Calculated properties

Task: estimate the r²SCAN result for ScBC (P-6m2, no. 187).
Answer: compression modulus 232 GPa

Q: What does r²SCAN give for Lu4Ga2O (I4/mmm, no. 139)?
A: The compression modulus is 86 GPa.

Measurements on BaMoO4 (I41/a) find a bulk modulus of 56 GPa (scheelite, high-pressure synchrotron powder X-ray diffraction).
Q: What does r²SCAN give for scheelite-type BaMoO4 (I41/a)?
A: The compression modulus is 63 GPa.

Task: estimate the r²SCAN+rVV10 result for RbNaSb2O6 (P-31m, no. 162).
Answer: compression modulus 57 GPa

Q: What does r²SCAN give for NaBeAs (P-6m2, no. 187)?
A: The compression modulus is 48 GPa.

Q: What does r²SCAN+rVV10 give for Th8C (Fm-3m)?
A: The compression modulus is 52 GPa.

Q: What does r²SCAN give for Bi2InO4Cl (P4/mmm, no. 123)?
A: The compression modulus is 80 GPa.

Task: estimate the PBE result for SmRu2 (P63/mmc, no. 194).
Answer: compression modulus 160 GPa

Q: What does r²SCAN give for TaW5BeGe (Pmm2)?
A: The compression modulus is 263 GPa.

Q: What does r²SCAN give for Zr2SbAs (R3m, no. 160)?
A: The compression modulus is 112 GPa.

Q: What does r²SCAN give for Ti7C2O3N2 (R-3m, no. 166)?
A: The compression modulus is 248 GPa.

Q: What does r²SCAN give for Sc3MnC4 (Immm, no. 71) (spin-unpolarized)?
A: The compression modulus is 189 GPa.

Q: What does r²SCAN give for LiMgAuSn (F-43m, no. 216) (spin-unpolarized)?
A: The compression modulus is 71 GPa.

Task: estimate the r²SCAN+U result for AcFeO3 (Pm-3m).
Answer: compression modulus 184 GPa

Task: estimate the r²SCAN result for NiBe7C2 (I4/mmm).
Answer: compression modulus 186 GPa

Q: What does r²SCAN give for FeCo2Be (P4/mmm, no. 123)?
A: The compression modulus is 187 GPa.

Task: estimate the r²SCAN result for NbW3B4 (P4/mmm).
Answer: compression modulus 298 GPa

Task: estimate the r²SCAN result for RhCu4Zn2 (R-3m, no. 166).
Answer: compression modulus 163 GPa

Q: What does r²SCAN give for Zr4NiZn (I422, no. 97)?
A: The compression modulus is 114 GPa.

Q: What does r²SCAN give for TiCoZnAl4 (P4/mmm, no. 123)?
A: The compression modulus is 124 GPa.

Q: What does PBE give for orthorhombic NaClO4 (Cmcm)?
A: The compression modulus is 19 GPa.

Task: estimate the r²SCAN result for AcTaO4 (I41/a, no. 88).
Answer: compression modulus 111 GPa

Q: What does PBE give for HfOs2 Laves phase?
A: The compression modulus is 271 GPa.

Q: What does r²SCAN+rVV10 give for KNaAs2Te2O12 (P2)?
A: The compression modulus is 71 GPa.